DFT results

GeTeSe (space group I2₁2₁2₁, No. 24)
functional: AFQMC on cohesion (against r²SCAN+rVV10)
AFQMC correction to the cohesive energy: -0.08 eV per atom

UOF₂ (space group P6₃/mmc, No. 194)
functional: r²SCAN+rVV10
crystal density: 9.93 g/cc
energy of cohesion: 6.55 eV per atom

SiAs₂O₅ (space group P-42₁m, No. 113)
functional: r²SCAN+rVV10
area-normalized exfoliation energy: 8.9 meV Å⁻²

CdPoO₃ (space group Pna2₁, No. 33)
functional: HSE06
theoretical smallest direct gap: 3.99 eV

La₂Pt₅Si₃ (space group Ibam, No. 72)
functional: r2SCAN
ΔH_f: -1.2 eV per atom

Pt₂Sn₃Bi₃ (space group R-3, No. 148)
functional: r2SCAN
crystal density: 10.18 g/cc
decomposition energy (negative if stable): 65 meV per atom
energy of cohesion: 3.75 eV per atom
density of states at the Fermi energy: 0.48 per eV per atom

BaSr₂W₂O₉ (space group R-3m, No. 166)
functional: r2SCAN
magnetic moment: 0.0 Bohr magnetons per atom

Ca₃InAs₃ (space group Pnma, No. 62)
functional: r²SCAN+rVV10
mean atomic volume: 26 Å³ per atom

KFeO2 (space group P41212)
functional: r²SCAN+U
theoretical smallest direct gap: 3.58 eV

CoFeSiO₄ (space group Imma, No. 74)
functional: r²SCAN+U
decomposition energy (negative if stable): 17 meV per atom

Li₅CrI₈ (space group Cmmm, No. 65)
functional: r²SCAN+rVV10
crystal density: 4.49 g/cc
decomposition energy (negative if stable): 6 meV per atom
energy of cohesion: 2.83 eV per atom

B2 rubidium iodide
functional: HSE06
theoretical electronic band gap: 4.4 eV
lab value: RbI (Fm-3m): band gap 6.37 eV

Li₈UP (space group Cmcm, No. 63)
functional: r2SCAN
remark: the magnetic order is undecided
largest local moment: 2.39 μB
magnetization: 0.17 T
absolute DOS spin polarization at E_F: 22 %
energy advantage of parallel spin alignment over the best alternative arrangement: 4 meV per magnetic atom

YCo₂P₂ (space group I4/mmm, No. 139)
functional: r2SCAN
theoretical electronic band gap: 0.0 eV

LiGe₂N₃ (space group Cmc2₁, No. 36)
functional: r2SCAN
mean atomic volume: 11 Å³ per atom

RbReF₅ (space group C2/m, No. 12)
functional: PBE with spin-orbit coupling in second variation
magneto-crystalline anisotropy coefficient K within GGA-PBE: 32.59 MJ/m³
MCA energy per magnetic site calculated with the PBE functional: 22.637 meV
orbital moment at the site with the largest magnetic moment (PBE): -0.291 μB

wurtzite cadmium sulfide (space group P6₃mc, No. 186)
functional: DD-r²SCANH with spin-orbit coupling
theoretical electronic band gap: 2.7 eV
lab value: band gap 2.42 eV

MgMn(HF₂)₂F₂ (space group P2₁/c, No. 14)
functional: r²SCAN+U
crystal density: 2.75 g/cc
decomposition energy (negative if stable): 57 meV per atom

Hf₂Rh₂BiAs (space group P-4m2, No. 115)
functional: r2SCAN
crystal density: 11.70 g/cc
energy of cohesion: 5.66 eV per atom

Mg₂C₃ (magnesium sesquicarbide) (space group Pnnm, No. 58)
functional: HSEsol
mean atomic volume: 12 Å³ per atom

FeTaO₄ (iron(III) tantalate) (space group P-42₁m, No. 113)
functional: r²SCAN+rVV10
largest local moment: 3.86 μB
magnetization: 0.00 T
energy advantage of parallel spin alignment over the best alternative arrangement: -153 meV per magnetic atom
lab value: FeTaO4 (P42/mnm): ordered moment 2.96 μB (for Fe, 77 K)

SrY₂Al₂O₇ (space group I4/mmm, No. 139)
functional: r2SCAN
magnetic moment: 0.0 Bohr magnetons per atom

Ba(ClO3)2 (space group Fdd2)
functional: HSE06
theoretical smallest direct gap: 7.24 eV

perovskite YTiO₃ (space group Pnma, No. 62)
functional: PBE
bulk modulus B_0: 183 GPa
lab value: bulk modulus 163 GPa (GdFeO3-type perovskite, isothermal, from high-pressure compression)

NaNb(AsO₄)₂ (space group C2/m, No. 12)
functional: r²SCAN+rVV10
shear modulus G: 32 GPa
tensile modulus: 78 GPa

Tl₃U₄O₁₂ (space group P4/mmm, No. 123), pH: 7
functional: a Pourbaix diagram (r²SCAN, with tabulated energies of ions and oxides)
Pourbaix decomposition energy at pH 7 and 1.23 V: 0.17 eV per atom
atomic fraction lost to dissolution or gas evolution at pH 7 and 1.23 V (excluding O and H): 0.0 %

LaAcMo₂N₆ (space group Cm, No. 8)
functional: r²SCAN+D4
magnetic moment: 0.0 Bohr magnetons per atom

Pa₂VS₅ (space group C2/c, No. 15)
functional: r2SCAN
bulk modulus B_0: 84 GPa

Ag₂Pb₂S₃ (space group I2₁3, No. 199)
functional: r²SCAN+rVV10
crystal density: 7.67 g/cc
energy of cohesion: 3.37 eV per atom

Rb₂PoF₆ (space group I4/m, No. 87)
functional: PBE0
theoretical electronic band gap: 7.0 eV

InSbO4 (space group P-421m)
functional: r²SCANh
magnetic moment: 0.0 Bohr magnetons per atom

GdIr₄Sn₂ (space group I4/mcm, No. 140)
functional: PBE
ΔH_f: -0.3 eV per atom